Simulation summary

formula; symmetry; system; theory; remark; result; experiment
ordered Ga0.5Al0.5As; P3m1; ε_biax = -2.4% in the (0001) plane; GW (G0W0 from PBE); -; computed band gap E_g 1.53 eV; -
TiFeI6; R3; -; rVV10; -; lowest zone-centre optic mode frequency (negative when imaginary) -134.5 cm⁻¹; -
W3MoS4Te4; Pm; -; DFT (PBE); doubtful: it includes the strain energy of another functional's geometry; formation energy per atom -0.38 eV atom⁻¹; -
Pb2SnTiO6; Amm2; ε_biax = +0.5% in the (001) plane; DFT (PBEsol); -; "energy relative to the unstrained structure 0.386 meV/atom; half-trace of the in-plane stress tensor (compression negative) 1.050 GPa"; -
Ti2Se; P-3m1; -; DFT (LDA); -; formation energy per atom -0.71 eV atom⁻¹; -
ordered Na0.5Li0.5NbO3; R3; +2.25% [0001]/[11-20] shear strain; DFT (PBEsol); -; "mean distance to the closest neighbouring atom 1.950 Å; minimum distance from O to its nearest neighbors 1.869 Å; d_max from O to its first coordination shell 2.307 Å"; -
WSnS3Te; P3m1; -; DFT (PBE); doubtful: it includes the strain energy of another functional's geometry; formation energy per atom -0.16 eV atom⁻¹; -
Nb2P5; Pnma; ε_biax = +1% in the (001) plane; DFT (PBE); -; "d_max from Nb to its first coordination shell 3.023 Å; strain perpendicular to the (001) plane -0.469 %"; -
PtCoSe2; R-3m; -; DFT (PBE); -; formation energy per atom -0.08 eV atom⁻¹; -
Zr4AlC3; P63/mmc; -; DFT (PBE); -; "volumetric mass density 5.795 g/cm^3; mean distance to the closest neighbouring atom 2.387 Å; a-axis length 3.344 Å; unit-cell edge length c 25.32 Å; average distance from the Zr site to its first coordination shell 2.339 Å"; -
TiMoSe2O2; P-6m2; -; PBE+D3(BJ); -; electronic DOS in a window of about ±0.2 eV centered on the Fermi energy 0.617 states/eV per atom; -
Ga2AlP3; I-4m2; at 4 GPa; PET-OMat-S (machine-learned potential); -; mean atomic volume 19.9 Å³/atom; -
Sc2ReO5; P4/n; -; DFT (PBE); doubtful: it includes the strain energy of another functional's geometry; formation energy per atom -2.65 eV atom⁻¹; -
LuTaO4; Cmmm; -; DFT (PBEsol); -; "G_VRH 87.74 GPa; E_VRH 228.9 GPa; ν_H 0.304; speed of sound (longitudinal, polycrystalline) 5.853 km/s; transverse sound velocity v_t of the polycrystalline aggregate 3.103 km/s"; -
CeYCo4Si4; C2/m; ε_biax = +1% in the (001) plane; DFT (PBE); doubtful; electronic DOS in a window of about ±0.2 eV centered on the Fermi energy 0.883 states/eV per atom; -
AgHgAsS3; Cc; ε_biax = -1% in the (001) plane; DFT (PBE); -; mean atomic volume 23.4 Å³/atom; unstrained AgHgAsS3 (Cc): volume 21.86 Å³/atom (diffraction)
Ga6AsN5; P31m; +2.4% biaxial strain in (0001), no Poisson relaxation; DFT (PBEsol); -; computed band gap E_g 0.78 eV; -
VMoSSeTe2; P3m1; at 0.5 GPa; WC; -; "electronic DOS in a window of about ±0.4 eV centered on the Fermi energy 0.368 states/eV per atom; electron spin polarization in an energy window around E_F -21.60 %; largest local spin magnetic moment μ_spin 0.657 μB"; -
vacancy-ordered double perovskite Cs2ZrI6; -; ε_biax = -0.8% in the (001) plane; PET-OMAD-S (machine-learned potential); -; mean atomic volume 41.9 Å³/atom; -
ordered Mg0.75Cd0.25O; Pm-3m; ε_biax = -0.5% in the (111) plane; AM05; -; m_e* 0.26 mₑ; -
ScGa3Al2N6; Cm; -; optB88-vdW; -; computed band gap E_g 2.77 eV; -
Co; Fm-3m; -; DFT (PBE); -; "C12 172.2 GPa; C44 144.3 GPa; largest local spin magnetic moment μ_spin 1.670 μB; ν_H 0.294; speed of sound (longitudinal, polycrystalline) 6.202 km/s; transverse sound velocity v_t of the polycrystalline aggregate 3.347 km/s"; "C12 160 GPa (298 K), C44 92 GPa (298 K), Poisson's ratio 0.337 (β (fcc), 298 K); Co (P63/mmc): longitudinal speed of sound 5.73 km/s (polycrystal), transverse speed of sound 3.1 km/s (293 K); Co (cubic close-packed (fcc), nanocrystalline, Fm-3m): ordered moment 1.8 μB (film, 21.6 nm, for Co, 300 K, SQUID magnetometry)"
Hg6SeS2Te3; P31m; -; PBE+D3(BJ); without LO-TO splitting; maximum zone-center phonon frequency (no LO-TO splitting) 247 cm⁻¹; -
NaLi2CuZrSe4; P-42m; -; DFT (PBE); -; formation energy per atom -1.07 eV atom⁻¹; -
MoAl12; Im-3; -; PET-OMat-S (machine-learned potential); -; mean atomic volume 16.8 Å³/atom; -
BaCa2PbSe; P4/mmm; -; DFT (r2SCAN); -; electronic DOS in a window of about ±0.2 eV centered on the Fermi energy 0.149 states/eV per atom; -
Ca4InBi; P4mm; -; r2SCAN+rVV10; doubtful: it includes the strain energy of another functional's geometry; formation energy per atom -0.61 eV atom⁻¹; -
ZnBi2SnO6; R3; +0.5% uniaxial deformation along [11-20]; MACE-MPA-0 (machine-learned potential); -; mean atomic volume 14.0 Å³/atom; -
zinc-blende AlAs; F-43m; -; GW (G0W0 from PBE); -; computed band gap E_g 2.10 eV; band gap 2.16 eV (298 K)
Mo4Cr2B; Fd-3m; -; DFT (PBE); -; formation energy per atom 0.05 eV atom⁻¹; -
baddeleyite-type HfO2; -; -; DFT (PBEsol); -; m_e* 1.26 mₑ; -
LuGa2AlO6; R3; -; DFT (PBE); -; formation energy per atom -2.53 eV atom⁻¹; -